Calculated properties

[GAM] intermetallic VRh2Ni (P4/mmm): D(E) averaged from about 0.2 eV below to about 0.2 eV above E_F = 1.045 states/eV per atom, Fermi velocity averaged over the Fermi surface = 2.386 10⁵ m/s
[r2SCAN meta-GGA] ordered Mg0.4Zn0.6Se (R3m): V/N = 24.1 Å3/atom
[r2SCAN meta-GGA] intermetallic Ba2Ag2Al (Immm): D(E) averaged from about 0.2 eV below to about 0.2 eV above E_F = 0.674 states/eV per atom
[TM] YKSeS (C2/m): formation energy per atom = -1.89 eV per atom
[PET-MAD-S 1.6 (machine-learned potential)] Na2TiF6 (sodium hexafluorotitanate) (P-62m): C44 = 26.96 GPa, Voigt-Reuss-Hill Poisson ratio ν_VRH = 0.305, speed of sound (longitudinal, polycrystalline) = 5.497 km s⁻¹, S-wave velocity of the polycrystalline material = 2.913 km s⁻¹, Debye characteristic temperature from elastic data = 446.4 K
[r2SCAN+rVV10] intermetallic CrCo4 (I4/m) (remark: doubtful): magnetization M = 0.85 Bohr magnetons per atom
[DFT (PBEsol)] intermetallic LaYAgZn (P4mm): K_0 = 62 GPa
[PET-OMat-S (machine-learned potential)] intermetallic Ca4Au (Pm-3m): lowest q = 0 optical phonon frequency ν_opt (minus sign if imaginary) = 36.88 cm⁻¹
[BLYP] intermetallic Mg3Cd3Zn4Sn2 (I4/mmm) (remark: doubtful: it includes the strain energy of another functional's geometry): formation energy per atom = 0.06 eV per atom
[PET-OMat-S (machine-learned potential)] ScPdP (scandium palladium phosphide) (F-43m): speed of sound (longitudinal, polycrystalline) = 5.459 km s⁻¹, S-wave velocity of the polycrystalline material = 2.808 km s⁻¹, Debye characteristic temperature from elastic data = 357.0 K
[DFT (PBEsol)] Ru3Zn2Si (ruthenium zinc silicide) (Cmmm), same cell size and shape as Ru3Al2Si (remark: without LO-TO splitting): ω_max(Γ) = 390 cm⁻¹
[MS1] intermetallic CaZnSn (F-43m): formation energy per atom = -0.46 eV per atom
[PET-OMat-S (machine-learned potential)] Lu2Ni2Te (lutetium nickel telluride) (P-6m2): lowest q = 0 optical phonon frequency ν_opt (minus sign if imaginary) = 69.11 cm⁻¹
[DFT (PBEsol)] Ca2SrBaO2Te2 (P3m1), (0001)-plane biaxial strain: +3.6%, cell clamped out of plane: elastic strain energy = 18.52 meV atom⁻¹, average in-plane stress (σ_xx + σ_yy)/2 (tensile > 0) = 2.666 GPa
[r2SCAN+rVV10] MoBr6 (molybdenum bromide) (R-3), at a pressure of 4 GPa (remark: without LO-TO splitting): ω_max(Γ) = 249 cm⁻¹
[r2SCAN meta-GGA] intermetallic CuAl7 (Fmmm): intrinsic resistivity at 300 K = 4.7 uOhm cm
[MACE-MPA-0 (machine-learned potential)] NaIrS2 (sodium iridium sulfide) (R-3m): lowest q = 0 optical phonon frequency ν_opt (minus sign if imaginary) = -65.09 cm⁻¹
[HSE06 hybrid DFT] BeZn2Te3 (beryllium zinc telluride) (P3m1), at a pressure of 1.5 GPa: lowest q = 0 optical phonon frequency ν_opt (minus sign if imaginary) = 40.41 cm⁻¹
[HSE06 hybrid DFT] CoNiVSi3 (cobalt nickel vanadium silicide) (I212121): K_0 = 198 GPa
[HISS] intermetallic Ag4Al3 (Immm), biaxial ε_∥ = -1%, (001) plane: V/N = 16.4 Å3/atom
[r2SCAN+rVV10] K2AuAs (potassium gold arsenide) (Cmcm) (remark: doubtful): hole eff. mass (directional harmonic avg.) = 1.569 mₑ
[MS1] intermetallic TiTaAl2 (Cmmm): formation energy per atom = -0.34 eV per atom
[HSE06 hybrid DFT] Ba3SiO (Imma), at 4.5 GPa: calculated VBM–CBM gap = 0.25 eV [experiment: Ba3SiO (orthorhombic inverse perovskite, Pnma) at ambient pressure: band gap 0.62 eV (ceramic, 300 K, diffuse reflectance)]
[r2SCAN+D3(BJ)] Ca2VO3 (calcium vanadium oxide) (Immm), +0.8% [010] uniaxial strain: highest spin moment of any atom = 2.321 μ_B, elastic strain energy = 0.669 meV atom⁻¹, applied uniaxial stress (σ > 0 for tension) = 2.186 GPa